DFT results

At the r2SCAN level, Nb substituting for Ti in TiIr4Zn2Ga in P4/mmm (1 in 4) shows a DOS near E_F (about ±0.4 eV) of 0.172 states/eV per atom.
According to HSE06, W2Pt3Pd in Pmm2 (remark: doubtful: it includes the strain energy of another functional's geometry) has a formation enthalpy of -0.34 eV/atom.
In experiments on MoSSe (Janus 1H monolayer, P3m1), the optical gap is 1.75 eV (monolayer, 77 K, photoluminescence). According to TASK, an atomically thin sheet of MoSSe in Pmmn (N = 4 layers) has a computed electronic band gap of 1.29 eV.
According to LDA, a CdGa2HfO6(10-10) slab in P-3m1 (slab thickness = 11.9 Å) has a conduction band minimum below the vacuum level of 4.71 eV.
At the r2SCAN level, Y4ScSe4 in I4/m shows an a-axis length of 8.828 Å, a lattice constant c of 5.718 Å, a crystal density of 5.340 g/cm3, an average nearest-neighbor distance of 2.775 Å and a smallest interatomic separation of 2.723 Å.
At the MACE-MPA-0 (machine-learned potential) level, a Ga substitutional on Zn (Ga_Zn) in ZnInPS in R3m (1/7 substitution) shows a substitutional energy of 0.50 eV.
At the PET-OMat-S (machine-learned potential) level, a neutral Ir-on-B antisite (Ir_B) in Ir3B2 in Fdd2 (Ir-rich environment, 30 atoms per supercell) shows a defect formation enthalpy ΔH_f of 4.34 eV.
According to HSE06, Hf2CrN3 in I4/mmm has a computed electronic band gap of 0.00 eV.